Calculated properties

Compound	Space group	System	Method	Remark	Result	expt.
tetragonal LaIrGa3	I4mm, no. 107	-	r²SCAN	-	density of states N(E) averaged over approximately E_F ± 0.2 eV 0.540 states/eV per atom	-
rhombohedral NaKSe	R-3m, no. 166	-	MACE-MPA-0 (machine-learned potential)	doubtful: the cell is unstable against strain in DFT	c11 20.23 GPa; c12 25.66 GPa; c13 1.61 GPa; c33 34.68 GPa; c44 -6.67 GPa	-
rhombohedral HgBe3S3Se	R3m, no. 160	-	LDA	-	cell volume per atom 16.9 Å³ per atom	-
orthorhombic MoAl	Cmmm, no. 65	-	HSE	-	calculated VBM–CBM gap 0.00 eV	-
orthorhombic RbCa2Cl5	Immm, no. 71	strained +1.2% in shear between [010] and [100]	HSE	-	lowest q = 0 optical phonon frequency ν_opt (minus sign if imaginary) 33.33 cm^-1	-
orthorhombic NbRuAl	Cmcm, no. 63	lattice parameters set to ZrRuAl values	GGA-PBEsol	-	density of states N(E) averaged over approximately E_F ± 0.2 eV 0.584 states/eV per atom; ħω_p (directional average) 3.968 eV; direction-averaged ρλ 14.42 10⁻¹⁶ Ω m²	-
h-BN	P63/mmc	+0.75% uniaxial strain along [1-100]	LDA	without LO-TO splitting	top zone-centre optical mode 1380 cm^-1	unstrained BN (hexagonal, P63/mmc): highest zone-centre phonon 1370 cm⁻¹ (Lorentz oscillator parameters from literature infrared data)
monoclinic CuNiO2	C2/m, no. 12	(001) in-plane biaxial strain of +1%	PET-OMat-S (machine-learned potential)	-	cell volume per atom 10.1 Å³ per atom	-
Al2GaB6	R-3m	-	r²SCAN-L	-	cell volume per atom 8.8 Å³ per atom	-
MoP	P-6m2	-	GGA-PBEsol	-	density of states N(E) averaged over approximately E_F ± 0.4 eV 0.394 states/eV per atom; ħω_p (directional average) 5.562 eV; ħω_p,ab 5.262 eV; unscreened plasma frequency along c 6.118 eV; direction-averaged ρλ 11.02 10⁻¹⁶ Ω m²; in-plane ρλ product 12.46 10⁻¹⁶ Ω m²	-
trigonal ordered In0.375Ga0.625As	P3m1, no. 156	-	r²SCAN+D3(BJ)	-	enthalpy of formation -0.37 eV/atom	-
Ti2WC2	R3m	-	PET-OMat-S (machine-learned potential)	without LO-TO splitting	top zone-centre optical mode 668 cm^-1	-